Computed values

Ga3Si5P2 [R-3m], no spin by r²SCAN -> mass density 3.33 g/cc, cohesive energy (E_coh) 4.04 eV per atom, density of states at the Fermi energy 0.109 per eV per atom
Hf2Al3 [Fdd2] by r2SCAN, for the best-conducting or the mean polarisation -> lowest plasmon resonance energy (max-conductivity or avg. polarization) 17.15 eV
CaGaSi [P-6m2] by GGA-PBEsol -> net spin moment 0.00 μB per atom
PaIO6 [R-3] by r²SCAN -> formation energy -1.78 eV per atom
Ba2PdAl7 [P4mm] by r²SCAN -> mass density 4.12 g/cc, energy above the lowest-energy combination of other phases 37 meV atom⁻¹, cohesive energy (E_coh) 3.72 eV per atom, density of states at the Fermi energy 0.40 per eV per atom
MgTi5N6 [C2/m] by r2SCAN, for the best-conducting or the mean polarisation (remark: above a zero of ε1 at 2.31 eV that is too damped to count) -> lowest plasmon resonance energy (max-conductivity or avg. polarization) 12.01 eV
K2CdSn [Cmcm] by r2SCAN+rVV10 -> mass density 3.49 g/cc, energy above the lowest-energy combination of other phases -42 meV atom⁻¹, cohesive energy (E_coh) 1.94 eV per atom
TiO(SO4) [P212121] by r2SCAN+rVV10 -> net spin moment 0.00 μB per atom
OsPS [P21/c] by r²SCAN -> calculated band-gap energy 1.57 eV
Tl3SbS3 [R3m] by r2SCAN+rVV10, averaged at 300 K -> average hole effective mass 0.71 m_e [lab value: hole mass 0.196 m_e (light holes, 10 K, from exciton line shapes in wavelength-modulated reflection)]
LiAuS [Cmcm] by r2SCAN+rVV10 (remark: without LO-TO splitting) -> highest optical phonon frequency at Γ 413 cm-1
B2 HoZn by r²SCAN -> formation energy -0.40 eV per atom
AuPb [P63/mmc] by r²SCAN -> formation energy -0.11 eV per atom
Pd2Sn [P63/mmc], wavelength: 633, thickness: 10 by GGA-PBE -> CIELAB chroma C*ab 5, flat-surface solar absorptance 38 %, visible light transmittance of a 10 nm thick film 34 %, photon-energy span of the hyperbolic band 0.20 eV
NaBeP [P4/nmm] by an optimally tuned hybrid (PBE-based) -> calculated difference between the minimum direct gap and the fundamental gap with the optimally tuned hybrid functional 0.06 eV, SR exact-exchange weight from optimal tuning 24.5 %, spread Ω of the Wannier function used in the optimal tuning 3.06 Å²
Ba2H2S [P-3m1] by LDA -> TDDFT absorption depth at 30.4 nm 82.3 nm, TDDFT absorption depth at 58.4 nm 7.5 nm, reflectance at a wavelength of 30.4 nm from time-dependent density functional theory 0.41 %, reflectance at a wavelength of 58.4 nm from time-dependent density functional theory 9.4 %, ratio of the absorption depth at 30.4 nm to that at 58.4 nm 10.9